Within r²SCANh, TmAgS2 (thulium silver sulfide) (I41md) is found to have a V/N of 21.2 Å³ per atom.

Within r²SCAN, Ni8Pd3As4 (nickel palladium arsenide) (Fm-3m) is found to have a volumetric mass density of 9.75 g cm⁻³, an E_compound − E_competing phases of -15 meV/atom, a cohesive energy of the solid of 4.33 eV atom⁻¹ and a DOS(EF) of 0.29 per eV per atom.

Within r²SCAN+DMFT at 600 K with a fixed double counting, Ni6GaSi (nickel gallium silicide) (Fm-3m) (double counting: fixed, bands: r2scan, kelvin: 600) is found to have a change in resistivity ρ on lowering the assumed scattering rate from Γ to Γ/10 of 79 %.

Zr2P2O12Se (Pc) was studied in r²SCAN+rVV10, where its calculated Eg equals 4.22 eV.

wolframite-type zinc molybdate was studied in r²SCAN+rVV10, where its modulus of elasticity in shear equals 45 GPa and its elastic modulus (E) equals 123 GPa.

Within Boltzmann equation in r²SCAN, with Ag's mass set to 27, AgPtO2 (silver platinum oxide) (P2/m) (temperature: 300, mass of: Ag, mass: 27.0) is found to have an off-diagonal share of the phonon thermal conductivity at 300 K from r2SCAN Boltzmann transport with one atomic species assigned a different mass of 2.14 %, a four-phonon contribution to the total scattering rate of heat-carrying phonons at 300 K with one element's mass modified (BTE, r2SCAN) of 25.5 %, a κ-weighted median phonon MFP at 300 K with mass substitution on one element (Boltzmann transport, r2SCAN meta-GGA) of 19.7 nm, an a-axis lattice thermal conductivity κ_lat at 300 K with mass substitution on one element (r2SCAN, phonon BTE) of 4.70 W/(m·K), a r2SCAN lattice thermal conductivity κ_lat in the b direction at 300 K from the Boltzmann transport equation with one element's mass altered of 14.42 W/(m·K) and a c-axis lattice thermal conductivity at 300 K from the Boltzmann transport equation in r2SCAN with the atomic mass of one element altered of 10.14 W/(m·K).

AlAgGeSe4 (I-4) was studied in r²SCANh, where its calculated direct gap Eg^dir equals 2.59 eV, its calculated band gap with SOC equals 2.41 eV, its volumetric mass density equals 4.89 g cm⁻³ and its E_compound − E_competing phases equals 2 meV/atom. Experiment gives AlAgGeSe4 (phase not stated) a band gap of 2.02 eV.

Within DD-r²SCANH with spin-orbit coupling, MgMoN2 (P63/mmc) is found to have a DD-r2SCANH minimum direct gap minus fundamental gap of 0.98 eV.

Within r²SCAN, the (100) face of Sr3Nb4O12 (strontium niobium oxide) (Im-3m) is found to have a surface energy σ of 1.14 J m-2.

Within r²SCANh, CaTa4O11 (P6322) is found to have a V/N of 12.8 Å³ per atom. As measured, it has a volume of 12.81 Å³/atom (diffraction).

The (11-20) surface of Gd3Pd4 (R-3) was studied in r²SCAN, where its surface energy σ equals 1.22 J m-2.

Within r²SCAN, rutile TiO2 (P42/mnm) is found to have an ε_inf of 6.99, a lowest optical phonon frequency at Γ of 75 cm-1, a highest Γ-point phonon frequency including LO–TO splitting of 812 cm-1 and an average polar-mode frequency ⟨ω⟩ of 85 cm-1. In experiments on it, the electronic permittivity is 7.37 (rutile, weighted mean over directions).

Li6V2O7 (lithium vanadium oxide) (P-1) was studied in r²SCAN, where its ΔEf equals -2.42 eV atom⁻¹.

Within r²SCAN+rVV10, the (010) face of Ga3PSe3 (Pmn21) is found to have a surface energy σ of 0.62 J m-2.

The (101) face of beryllium diphosphide (I41/amd) was studied in r²SCAN+rVV10, where its work function Φ equals 5.20 eV.

Within r²SCAN, ordered Mg0.5Cd0.5GeAs2 (I-4) is found to have a V/N of 24.9 Å³ per atom.

The (107) face of intermetallic Hf2Cd (I4/mmm) was studied in r²SCAN, where its work function Φ equals 3.85 eV.

Within HSE06, PbB2Se4 (Pmna) is found to have a V/N of 21.2 Å³ per atom.

monobasic lead sulfate (C2/m) was studied in r²SCAN, where its magnetic moment per atom equals 0.00 μB per atom.

The (112) face of Ti5InSb2 (titanium indium antimonide) (I4/mcm) was studied in r²SCAN, where its work function Φ equals 3.71 eV.

Within r²SCAN, Fe5Ga2Si (C2/m) is found to have a V/N of 12.3 Å³ per atom.

Within r²SCAN, Ti3VC4 (R-3m) is found to have a magnetic moment per atom of 0.00 μB per atom.

LaPd2O4 (lanthanum palladium oxide) (I41/a) was studied in r²SCAN, where its V/N equals 13.0 Å³ per atom.

InGeSe (R-3m) was studied in vdW-DF-cx, where its ΔEf equals -0.30 eV atom⁻¹.